Calculated properties

With PBEsol, we obtain for cubic Y3AlN (#221) an electron-phonon resistivity at 300 K of 23.1 μΩ-cm.
Calculations on tetragonal Sc2SbTe (#123) with HISS yield an electronic DOS in a window of about ±0.2 eV centered on the Fermi energy of 0.364 states/eV per atom and a mean magnitude of the group velocity on the Fermi surface of 6.952 10⁵ m/s.
Calculations on Mg3ZnSe4 (Amm2) (+1% biaxial strain in the (010) plane) with optPBE-vdW yield an atomic volume of 27.6 A^3/atom.
With PBEsol, we obtain for trigonal CsPdO6I (#149) a B_0 of 53 GPa.
Calculations on hexagonal TiZn2 (#189) (in the unit cell of ScZn2) with SCAN+rVV10 (remark: doubtful: the average over energy may be far from the value at the Fermi level itself, and can even change the other way) yield an electronic DOS in a window of about ±0.2 eV centered on the Fermi energy of 0.648 states/eV per atom.
As measured, unstrained BN (cubic, F-43m) has a band gap of 6.1 eV (single crystal, indirect, absorption onset, reflectance and transmittance). With PBE0-1/3, we obtain for cubic boron nitride (BN) (#216) (-0.5% strain applied along the [111] axis) a calculated energy band gap of 7.24 eV.
Calculations on hexagonal titanium diselenide (TiSe2) (#186) (+0.8% biaxial strain parallel to (0001)) with r2SCAN yield an electronic DOS in a window of about ±0.2 eV centered on the Fermi energy of 0.254 states/eV per atom.
Experiment gives unstrained Bi2Te2Se (kawazulite, rhombohedral tetradymite-type, R-3m) a band gap of 0.28 eV (295 K, infrared transmission). Calculations on tetradymite-type Bi2Te2Se (#166) (+3% strain applied along the [1-100] axis) with PBE0 yield a calculated energy band gap of 1.00 eV.